Simulation summary

[MACE-MPA-0 (machine-learned potential)] hexagonal AgCo in P-6m2, -1% uniaxial deformation along [11-20]: volume = 14.7 Å^3/atom
[PBE] tetragonal ZnSmSi in P4/nmm, -1.5% uniaxial deformation along [100]: volume = 20.9 Å^3/atom
[PBE] cubic niobium(III) nitride, at 4 GPa: volume = 10.6 Å^3/atom [observed: NbN (Fm-3m) at ambient pressure: volume 10.50 Å³/atom (diffraction)]
[LDA] trigonal GaGe2SbTe5 in P3m1: volume = 27.0 Å^3/atom
[PBEsol] MnP-type nickel monosilicide in Pnma, under biaxial strain of -0.8% in the (001) plane: volume = 11.7 Å^3/atom [observed: unstrained NiSi (Pnma): volume 12.15 Å³/atom (diffraction)]
[PBEsol] orthorhombic NiCoFe14 in Cmmm: volume = 11.0 Å^3/atom
[LDA] monoclinic SnTl2Te3 in C2/m, under biaxial strain of -1.2% in the (001) plane: volume = 32.7 Å^3/atom
[r²SCAN] orthorhombic TiWC in Pna21: volume = 12.5 Å^3/atom
[PET-OMAD-S (machine-learned potential)] stannite HgCu2SiTe4: volume = 27.5 Å^3/atom
[rVV10] tetragonal TaSiGe2 in P-4m2: volume = 24.5 Å^3/atom
[PBE+U] monoclinic Fe4Lu3YO12 in Pm: volume = 11.2 Å^3/atom
[LDA] orthorhombic Sn2CuAg5 in Pmm2: volume = 17.0 Å^3/atom
[r²SCAN] orthorhombic NiIrGeSi in Pmc21: volume = 13.8 Å^3/atom
[MACE-MPA-0 (machine-learned potential)] SnGe3Te4 in Cm, +2.4% biaxial strain in the (001) plane: volume = 30.5 Å^3/atom
[CHGNet 0.3.0 (machine-learned potential)] monoclinic MgZrO3 (magnesium zirconium trioxide) in Cm, under biaxial strain of -2.4% in the (001) plane: volume = 12.2 Å^3/atom
[MACE-MPA-0 (machine-learned potential)] cubic AlCoFeMn in F-43m: volume = 11.7 Å^3/atom
[MACE-MPA-0 (machine-learned potential)] rhombohedral InAlGa2O6 in R3: volume = 10.4 Å^3/atom
[PBEsol] tetragonal TaBiMg2N4 in I-4m2: volume = 12.0 Å^3/atom
[PBEsol] hexagonal AlInCu2O4 in P-6m2, -1% uniaxial deformation along [0001]: volume = 11.7 Å^3/atom
[PET-OMat-S+D3(BJ) (machine-learned potential)] orthorhombic SnRb2O2 in P212121, under biaxial strain of -0.5% in the (001) plane: volume = 23.8 Å^3/atom [observed: unstrained SnRb2O2 (P212121): volume 24.10 Å³/atom (diffraction)]
[r²SCAN] CoNiSi4 in R-3m: volume = 12.6 Å^3/atom
[PBEsol] orthorhombic NiRu3 in Pmmm: volume = 12.7 Å^3/atom
[PBE] orthorhombic TiWSi4 in Cmme: volume = 14.0 Å^3/atom
[SevenNet-l3i5+D3(BJ) (machine-learned potential)] trigonal Ga3InSe3S in P3m1, under biaxial strain of +1.2% in the (0001) plane: volume = 25.4 Å^3/atom